First-principles data

| crystal | space group | system | measured | theory | remark | result |
|---|---|---|---|---|---|---|
| K6Cd3O | C2/m | - | - | HSE06 | - | electronic DOS in a window of about ±0.2 eV centered on the Fermi energy 0.432 states/eV per atom |
| Ca2SnGeSe4 | P2/m | -0.75% biaxial strain in the (001) plane | - | GGA-PBEsol | - | ΔE vs. the undeformed cell 0.736 meV per atom; avg. in-plane stress (+ = tension) -0.632 GPa |
| TiNb2C2 | R-3m | - | - | HSE06 | - | calculated bandgap 0.00 eV |
| Ti3Mo | Cmcm | - | - | HSE06 | without LO-TO splitting | highest Γ-point phonon frequency 269 cm-1 |
| tetragonal ordered Ga0.8Al0.2P | I-4 | - | - | LDA | - | formation enthalpy -0.45 eV per atom |
| wurtzite aluminum arsenide | P63mc | -3.6% uniaxial deformation along [0001] | unstrained AlAs (zincblende, F-43m): band gap = 2.15 eV (300 K, indirect) | HSE06 | - | calculated bandgap 2.04 eV |
| monoclinic ZrSe2Br2 | C2/m | - | - | DD-RSH-CAM+SOC | - | calculated bandgap 2.52 eV |
| tetragonal Ca-Fe-Al compound CaFe2Al3 | P4/mmm | - | - | SevenNet-0 (machine-learned potential) | - | wavenumber of the lowest-lying optical phonon at the Brillouin zone centre (negative if imaginary) 109.6 cm-1 |
| monoclinic Ca5B3O9F | Cm | - | - | GGA-PBEsol | - | wavenumber of the lowest-lying optical phonon at the Brillouin zone centre (negative if imaginary) 37.50 cm-1; ⟨ε_∞⟩ 2.988; mean long-wavelength refractive index 1.728 |
| trigonal ordered TiS1.5Te0.5 | P3m1 | - | - | rVV10 | - | bulk modulus B 37 GPa |
| rhombohedral Ga3InTe2Se2 | R3m | - | - | r2SCAN+D3(BJ) | - | formation enthalpy -0.49 eV per atom |
| monoclinic barium orthosilicate | P21/m | - | Ba2SiO4 (Pnma): volume = 15.84 Å³/atom (diffraction) | r²SCAN | - | V/N 17.8 Å3/atom |
| tetragonal V-Sn compound V2Sn | I4/mmm | - | - | r2SCAN-L | - | electronic DOS in a window of about ±0.2 eV centered on the Fermi energy 0.682 states/eV per atom; ⟨v_F⟩ 3.151 10⁵ m/s |
| tetragonal TiHfN2S | I4mm | under biaxial strain of +0.5% in the (001) plane | - | r²SCAN | without LO-TO splitting | highest Γ-point phonon frequency 668 cm-1 |
| cubic Ti-Ta-Cu compound TiTaCu2 | Fm-3m | - | - | GGA-PBEsol | - | density 10.38 g cm⁻³; average nearest-neighbor distance ⟨d_NN⟩ 2.644 Å; unit cell dimension a 6.107 Å; average Cu-site bond length (8 nearest neighbors) 2.644 Å |
| Sr2RuZnO6 | C2/m | - | - | r²SCAN | - | electronic DOS in a window of about ±0.2 eV centered on the Fermi energy 0.420 states/eV per atom; spin polarization around the Fermi energy 100 %; maximum spin magnetic moment on a single atom 1.210 μB |
| tetragonal Ru-Rh-Pt compound RuRh2Pt | I-4m2 | - | - | SevenNet-0 (machine-learned potential) | - | V/N 14.5 Å3/atom |
| RbCdYBr6 | P312 | - | - | r²SCAN | - | static k value 6.7 |
| monoclinic Sb3GaSe2S2Te2 | Cm | - | - | PET-OMat-S+D3(BJ) (machine-learned potential) | - | formation enthalpy -0.28 eV per atom |
| hexagonal cobalt tungsten nitride (CoWN2) | P63mc | - | - | GGA-PBEsol | not the ground state | wavenumber of the lowest-lying optical phonon at the Brillouin zone centre (negative if imaginary) 47.97 cm-1 |
| orthorhombic Ti-Ta-Pd-Al compound TiTaPdAl3 | Amm2 | - | - | WC | - | formation enthalpy -0.46 eV per atom |
| orthorhombic SnCdCu2Te2S2 | Fmm2 | - | - | GGA-PBEsol | - | V/N 24.8 Å3/atom |
| rhombohedral zinc gallium aluminum oxide (Zn2GaAl3O8) | R-3m | under biaxial strain of -1.2% in the (0001) plane | - | GGA-PBEsol | - | wavenumber of the lowest-lying optical phonon at the Brillouin zone centre (negative if imaginary) 180.1 cm-1; mean phonon thermal conductivity κ_ph at a temperature of 300 K 27.96 W m⁻¹ K⁻¹; in-plane (⊥ c) lattice thermal conductivity at room temperature 27.52 W m⁻¹ K⁻¹; c-axis lattice thermal conductivity at room temperature 28.82 W m⁻¹ K⁻¹; orientation-averaged phonon thermal conductivity at room temperature for isotopically pure material 28.64 W m⁻¹ K⁻¹ |
| ScCuRhSi2 | F222 | - | - | r²SCAN | - | density 5.948 g cm⁻³; average nearest-neighbor distance ⟨d_NN⟩ 2.451 Å; Rh–neighbour distance averaged over the 4 closest atoms 2.364 Å; Cu–neighbour distance averaged over the 4 closest atoms 2.364 Å |
| orthorhombic Mn-Co-Pt-Ni compound MnCoPtNi | Pmmm | - | - | r²SCAN | - | unit cell dimension a 3.656 Å; length of lattice vector b 3.742 Å; unit-cell parameter c 3.765 Å; density 11.85 g cm⁻³; average nearest-neighbor distance ⟨d_NN⟩ 2.616 Å; smallest first-neighbour distance of cobalt 2.616 Å |
| tetragonal Zr-Ag-Al compound ZrAgAl | I4mm | - | - | MACE-MPA-0 (machine-learned potential) | without LO-TO splitting | highest Γ-point phonon frequency 253 cm-1 |
| rhombohedral cobalt iridium silicide (CoIrSi4) | R-3m | - | - | GGA-PBEsol | - | electronic DOS in a window of about ±0.2 eV centered on the Fermi energy 0.339 states/eV per atom; shear modulus (VRH average) 46.22 GPa; VRH-averaged elastic modulus E 128.1 GPa; elastic stiffness coefficient c11 245.7 GPa; elastic stiffness coefficient c12 144.6 GPa; elastic stiffness coefficient c13 162.6 GPa |
| tetragonal Ta-V-Cr-Ru compound TaVCrRu | P4mm | - | - | HSE06 | - | bulk modulus B 266 GPa |
| hexagonal yttrium disilicide | - | +1.2% uniaxial deformation along [1-100] | - | GGA-PBEsol | - | electronic DOS in a window of about ±0.2 eV centered on the Fermi energy 0.570 states/eV per atom; ⟨v_F⟩ 6.925 10⁵ m/s; uniaxial stress (tension positive) -1.402 GPa |
| orthorhombic Ti-Nb-Al compound TiNbAl | Imm2 | - | - | PBEsol+DMFT | - | calculated bandgap 0.00 eV |
| monoclinic Na5H3F2 | C2/m | - | - | r²SCAN | - | V/N 13.0 Å3/atom |
| tetragonal Sr-Pb compound SrPb4 | I4/mmm | - | - | r²SCAN | - | calculated bandgap 0.00 eV |